DFT results

When the point defect Na_Sr in rhombohedral Sr-Ir-Rh compound Sr2Ir3Rh in #166 (site fraction 1/8) is calculated with DFT-LDA, the density of states within about 0.4 eV of the Fermi level is 1.049 states/eV per atom.
We ran DFT (PBEsol) on cubic Mg-Co compound MgCo in #227 and found that its density of states within about 0.4 eV of the Fermi level is 1.027 states/eV per atom, its spin polarisation near the Fermi level is -39.72 % and its largest spin moment on one atom is 1.445 μB.
We ran optB88-vdW on the point defect Pd_Ag^{×} in trigonal vanadium palladium silver sulfide (V2PdAgS4) in #164 (cell size N_atoms = 32) and found that its density of states within about 0.4 eV of the Fermi level is 0.503 states/eV per atom.
We ran DFT (PBEsol) on LaRu2Si2N in I4/mmm and found that its density of states within about 0.4 eV of the Fermi level is 0.387 states/eV per atom, its shear modulus (Hill average) is 63.73 GPa, its Young's modulus (Hill average) is 171.3 GPa, its elastic constant C11 is 248.8 GPa, its elastic constant C12 is 128.4 GPa and its elastic constant C13 is 156.5 GPa.
We ran DFT-LDA on the point defect P_O (site 1 of 2) in orthorhombic titanium sesquioxide (Ti2O3) in #71 (site fraction 1/27) and found that its density of states within about 0.4 eV of the Fermi level is 0.548 states/eV per atom.
When the point defect Hf_Sc (12-fold site) in tetragonal Sc-Pd-Au compound Sc5Pd2Au in #140 (site fraction 1/20) is calculated with r2SCAN meta-GGA, the density of states within about 0.4 eV of the Fermi level is 1.034 states/eV per atom.
We ran HSE06 hybrid DFT on the point defect Sb_Pb (9-fold site) in orthorhombic strontium lead fluoride (Sr5Pb3F) in #69 (site fraction 1/12) and found that its density of states within about 0.4 eV of the Fermi level is 0.436 states/eV per atom.
When the point defect As_Si (site 2 of 4) in monoclinic titanium nickel silicide (TiNi3Si8) in #12 (site fraction 1/24) is calculated with HSE06 hybrid DFT, the density of states within about 0.4 eV of the Fermi level is 0.291 states/eV per atom.
We ran HSE06 hybrid DFT on the point defect Cu_Ni in tetragonal Sc-Pd-Ni compound ScPd2Ni in #123 (x_Cu = 12.5%) and found that its density of states within about 0.4 eV of the Fermi level is 0.283 states/eV per atom, its spin polarisation near the Fermi level is -10.90 % and its largest spin moment on one atom is 0.961 μB.
When tetragonal Ag2ZnAsSe4 in #82 is calculated with BEEF-vdW, the density of states within about 0.4 eV of the Fermi level is 0.318 states/eV per atom.
When the point defect Sn_In in tetragonal Sr-Hg-In compound SrHg2In2 in #139 (site fraction 1/10) is calculated with SOGGA11, the density of states within about 0.4 eV of the Fermi level is 0.368 states/eV per atom.
When the point defect Sb_Sn (7-fold site) in rhombohedral Pd-Ni-Sn compound Pd2NiSn4 in #166 (site fraction 1/16) is calculated with r2SCAN meta-GGA, the density of states within about 0.4 eV of the Fermi level is 0.372 states/eV per atom.
We ran rev-vdW-DF2 on monoclinic zinc gallium selenide (ZnGa2Se4) in #8 and found that its density of states within about 0.4 eV of the Fermi level is 0.129 states/eV per atom.
When the point defect v_Se^{×} (next to 2 Ga) in tetragonal indium gallium aluminum selenide (In4Ga3AlSe8) in #111 (cell size N_atoms = 32) is calculated with DFT (PBEsol), the density of states within about 0.4 eV of the Fermi level is 0.144 states/eV per atom.
We ran DFT (PBEsol) on Mg2Ni3As in P63/mmc and found that its density of states within about 0.4 eV of the Fermi level is 0.512 states/eV per atom, its shear modulus (Hill average) is 73.93 GPa, its Young's modulus (Hill average) is 187.0 GPa, its elastic constant C11 is 232.5 GPa, its elastic constant C12 is 78.53 GPa and its elastic constant C13 is 73.67 GPa.
We ran r2SCAN+SOC on a neutral B interstitial in Ag4GaSn in C2/m (24-atom cell) and found that its density of states within about 0.4 eV of the Fermi level is 0.286 states/eV per atom.
We ran DFT (PBEsol) on the point defect v_W^{×} (next to 6 C) in hexagonal TaWCN in #187 (cell size N_atoms = 32) and found that its density of states within about 0.4 eV of the Fermi level is 0.252 states/eV per atom.
When a neutral Y vacancy in Y2Ni3Cu in P63/mmc (36-atom cell) is calculated with r2SCAN meta-GGA, the density of states within about 0.4 eV of the Fermi level is 0.591 states/eV per atom.
We ran mBEEF on the point defect Pt_Pd^{×} in hexagonal Hf-Pt-Pd compound Hf2Pt3Pd3 in #194 (cell size N_atoms = 32) and found that its density of states within about 0.4 eV of the Fermi level is 0.183 states/eV per atom.
We ran v2-sregTM on hexagonal zirconium niobium nitride (ZrNb5N6) in #187 and found that its density of states within about 0.4 eV of the Fermi level is 0.248 states/eV per atom.
When tetragonal Mg-Pd compound Mg5Pd in #123 is calculated with DFT-LDA, the density of states within about 0.4 eV of the Fermi level is 0.382 states/eV per atom.
We ran HSE12s on orthorhombic PtPd5GeSi2 in #38 and found that its density of states within about 0.4 eV of the Fermi level is 0.176 states/eV per atom.
When tetragonal nickel zinc antimonide (Ni12ZnSb3) in #123 is calculated with TM, the density of states within about 0.4 eV of the Fermi level is 0.771 states/eV per atom.
We ran DFT (PBEsol) on the point defect Sn_Al in tetragonal scandium aluminum silicide (ScAl2Si) in #123 (site fraction 1/16) and found that its density of states within about 0.4 eV of the Fermi level is 0.402 states/eV per atom.
When the point defect F_O (site 1 of 3) in monoclinic calcium cobalt oxide (Ca2Co3O8) in #12 (site fraction 1/16) is calculated with HSE12s, the density of states within about 0.4 eV of the Fermi level is 0.000 states/eV per atom, the net spin moment of the cell is 5 μB and the largest spin moment on one atom is 1.107 μB.
We ran vdW-DF-cx on the point defect N_i^{×} in tetragonal Hf-Rh-Ga compound HfRh2Ga in #123 (cell size N_atoms = 32) and found that its density of states within about 0.4 eV of the Fermi level is 0.414 states/eV per atom.
When trigonal Ge3Si7C2 in #156 is calculated with OFR2, the density of states within about 0.4 eV of the Fermi level is 0.091 states/eV per atom.
We ran DFT (PBEsol) on the point defect Ru_Sc^{×} in tetragonal scandium ruthenium germanide (ScRu2Ge2) in #139 (cell size N_atoms = 25) and found that its density of states within about 0.4 eV of the Fermi level is 0.621 states/eV per atom.
We ran DFT (PBEsol) on the point defect Sb_Pt in α-diplatinum silicide (x_Sb = 12.5%) and found that its density of states within about 0.4 eV of the Fermi level is 0.405 states/eV per atom.
We ran r2SCAN+rVV10 on tetragonal La2Ni4GeSb3 in #115 and found that its density of states within about 0.4 eV of the Fermi level is 0.508 states/eV per atom.
We ran DFT (PBEsol) on the point defect H_i^{×} in monoclinic Pd-Cu compound Pd7Cu3 in #12 (cell size N_atoms = 30) and found that its density of states within about 0.4 eV of the Fermi level is 0.992 states/eV per atom.
We ran DFT (PBEsol) on tetragonal diiron boride and found that its density of states within about 0.4 eV of the Fermi level is 0.875 states/eV per atom, its spin polarisation near the Fermi level is -4.61 % and its largest spin moment on one atom is 1.690 μB. Experiment gives it an ordered moment of 1.9 μB (tetragonal CuAl2-type, for Fe).